## aluminum vanadium oxide (AlVO4) (Pnc2), Al_V[0], 24-atom cell
LDA+U results
total magnetization of the cell: 2 μ_B
largest single-site spin moment (m_max): 0.463 μ_B

## U2N2Te (I4/mmm), (101) surface, 7.3 Å film
HSE06 results
remark: doubtful: it includes the strain energy of another functional's geometry
surface energy γ: 0.92 J/m²

## alpha-CuAlBr4
PET-OMAD-S (machine-learned potential) results
atomic volume: 28.2 A^3/atom
measured: volume 29.04 Å³/atom (293 K, diffraction)

## Ba2Pt8As (Cm)
SG4 results
DOS within ~0.4 eV of EF: 0.536 states/eV per atom

## SbSeI (Pnma)
r²SCAN+rVV10 results
remark: doubtful: it includes the strain energy of another functional's geometry
formation enthalpy: -0.50 eV atom⁻¹
measured: formation enthalpy -77.31 kJ/mol (powder, 298 K, electromotive force)

## titanium nickel germanide (Ti5Ni5Ge6) (Pm), Ti_Ni[0] (site 4 of 4), 32-atom cell
r2SCAN results
DOS within ~0.4 eV of EF: 0.685 states/eV per atom

## Ni2AuSn (I4/mmm)
r2SCAN results
calculated band gap: 0.00 eV

## Ga3AlAsSb3 (Pmm2), Pb_Ga (next to 4 Sb), 1 in 12
r2SCAN results
unit cell dimension a: 4.293 angstrom
cell length b: 8.608 angstrom
c: 6.068 angstrom
average nearest-neighbor distance at the 4-coordinate dopant site: 2.900 angstrom
relative change in volume per atom: 2.626 %

## ZrFeNi2Pd2 intermetallic (Imm2)
PBEsol results
atomic volume: 14.1 A^3/atom

## VCrIr6 (P-6m2), Pd substituting for Ir (site 2 of 2), 1 in 18
HSE06 results
DOS within ~0.4 eV of EF: 0.471 states/eV per atom

## RhCu5 intermetallic, (010)-oriented slab, about 7 Å thick
r2SCAN results
work function Φ: 4.72 eV

## CaNiAl, (010) film, about 8 Å thick (on the ordered crystal's own axes), with Pt for the outermost Ni
HSE06 results
calculated band gap: 0.00 eV

## GdCu2In (Fm-3m), (110) surface, 7.0 Å film
PBEsol+SOC results
net magnetization: 1.81 Bohr magnetons per atom

## SmVO3 (Pnma)
PBEsol results
DOS within ~0.4 eV of EF: 1.720 states/eV per atom
near-EF spin polarization: 81.14 %
largest single-site spin moment (m_max): 5.350 μ_B

## Fe3Ni4Ga intermetallic (I4/mmm), (100) facet, 3.5 Å film
r2SCAN results
remark: doubtful: it includes the strain energy of another functional's geometry
surface energy γ: 2.20 J/m²

## hafnium zirconium carbide (Hf2Zr3C5) (C2/m), B_C (next to 4 Hf and 2 Zr), 1 in 15
r2SCAN results
substitution energy: 1.35 eV